Q: What does PBEsol give for Sr3SiSe (P3m1) (at 1 GPa)?
A: The calculated band gap is 0.47 eV.

Task: estimate the PBE result for rhombohedral ordered Cd0.4Zn0.6O (R3m, #160) (on the lattice of Mg2Zn3O5).
Answer: calculated band gap 0.00 eV
Experiment gives Cd0.4Zn0.6O (alloy, wurtzite, P63mc) an optical gap of 2.95 eV (direct, electrodeposited polycrystalline film, optical transmission).

Q: What does optB88-vdW give for tetragonal BaSnHf2O6 (P4/mmm, #123)?
A: The calculated band gap is 3.25 eV.

Task: estimate the LDA result for orthorhombic FeCoPtNi (Pmmm, #47) (+2.4% biaxial strain in the (010) plane).
Answer: calculated band gap 0.00 eV

Task: estimate the LDA result for monoclinic AgIn (C2/m, #12) (+1.5% biaxial strain in the (001) plane).
Answer: calculated band gap 0.00 eV

Q: What does r2SCAN give for tetragonal SrHfBi2Sb4 (P4/mmm, #123) (+3% biaxial strain in the (001) plane, other dimensions held)?
A: The calculated band gap is 0.00 eV.

Task: estimate the HSE06 result for Ca6As2Cl3Br3 (Pmmm) (-4.5% biaxial strain in the (001) plane).
Answer: calculated band gap 2.24 eV

Task: estimate the PBE0@PBE result for an isolated sheet of ordered Ga0.5Al0.5Te (-0.8% biaxial strain in its plane).
Answer: calculated band gap 3.11 eV

Q: What does GLLB-SC give for β-BiI (C2/m, #12) (+2% uniaxial strain along [100])?
A: The calculated band gap is 1.14 eV.
Measurements on unstrained BiI (C2/m) find a band gap of 0.09 eV (ARPES).

Task: estimate the PBE result for monoclinic Ge2SiN4 (Cc, #9).
Answer: calculated band gap 2.36 eV

Task: estimate the rVV10 result for HfZrO4 (Pc) (at 4 GPa).
Answer: calculated band gap 3.92 eV

Q: What does LDA give for rhombohedral Na2TiMoO6 (R3, #146)?
A: The calculated band gap is 1.78 eV.

Task: estimate the GW (G0W0@PBE) result for rhombohedral WTe2 (R3m, #160).
Answer: calculated band gap 1.14 eV
Measurements on WTe2 (1T') find a band gap of 0.06 eV (monolayer, film, epitaxial, approximate, spin-orbit gap, STS and ARPES).

Q: What does GW (G0W0@PBE) give for monoclinic ordered W0.5Mo0.5S1.5Se0.5 (Cm, #8)?
A: The calculated band gap is 1.37 eV.

Q: What does PBE+D3(BJ) give for monoclinic Sb2Se3 (C2/m, #12) (remark: doubtful: the gap is so narrow that the bands may be crossed or inverted)?
A: The calculated band gap is 0.13 eV.
Experiment gives Sb2Se3 (orthorhombic, Pnma) a band gap of 1.2 eV.

Q: What does HSE06@PBE give for 4H-ZnS (P63mc) (+3.6% biaxial strain in the (0001) plane, other dimensions held)?
A: The calculated band gap is 2.77 eV.
As measured, unstrained ZnS (4H, P63mc) has a band gap of 3.85 eV.

Q: What does PBE give for hexagonal SrPtAs (P6_3/mmc, #194) (-2.4% uniaxial strain along [1-100])?
A: The calculated band gap is 0.00 eV.
Measurements on unstrained SrPtAs (P63/mmc) find a band gap of 0 eV (a metal, no gap).

Task: estimate the r²SCAN+rVV10 result for monoclinic SbTaS4 (Cm, #8).
Answer: calculated band gap 0.00 eV

Task: estimate the PBE result for orthorhombic CoNiAl2 (Pmm2, #25) (-0.5% uniaxial strain along [001]).
Answer: calculated band gap 0.00 eV

Q: What does PBE give for tetragonal Cd2ZnTe3 (I-4m2, #119) (at 1 GPa)?
A: The calculated band gap is 0.93 eV.

Q: What does revTPSS give for cubic Laves phase TaCo2?
A: The calculated band gap is 0.00 eV.

Q: What does LDA give for tetragonal Ba2TaIrO6 (P4/mmm, #123) (+3% biaxial strain in the (001) plane)?
A: The calculated band gap is 0.00 eV.

Q: What does GFN1-xTB (tight binding) give for orthorhombic Ge3Si2C (Imm2, #44) (+1.5% uniaxial strain along [001])?
A: The calculated band gap is 0.00 eV.

Task: estimate the HSE06 result for trigonal In7GaWSe7 (P3m1, #156).
Answer: calculated band gap 0.00 eV